Volume: calculated and measured

C2H4NaO6P (P2/c). Calculations give 10.05 Å³/atom with r2SCAN+rVV10. Measurements give 10.47 Å³/atom (diffraction).

C3H15Mo3N3S4 (P-1). Calculations give 10.8 Å³/atom with r2SCAN+rVV10. Measurements give 11.07 Å³/atom (173 K, diffraction).

NbC2H6SeCl5 (Cmc21). Calculations give 16.93 Å³/atom with r2SCAN+rVV10. Measurements give 17.16 Å³/atom (120 K, diffraction).

body-centered cubic Ra. Calculations give 75.6 Å³/atom with PET-MAD-S 1.6 (machine-learned potential), 72.65 Å³/atom with r2SCAN, 64.91 Å³/atom with PBEsol and 72.31 Å³/atom with r2SCAN+SOC. Measurements give 68.22 Å³/atom (diffraction).